Simulation summary

We ran DD-r2SCANH on Ba3Sc4O9 (space group R-3) (biaxial ε∥ = +1.5%, (11-20) plane) and found that its theoretical band gap is 5.9 eV.

Measurements on ZnCN2 (I-42d) find a band gap of 4.32 eV (indirect gap). We ran DFT-HSE06 on zinc carbodiimide (ZnCN2) (space group C2/m) and found that its theoretical band gap is 3.3 eV.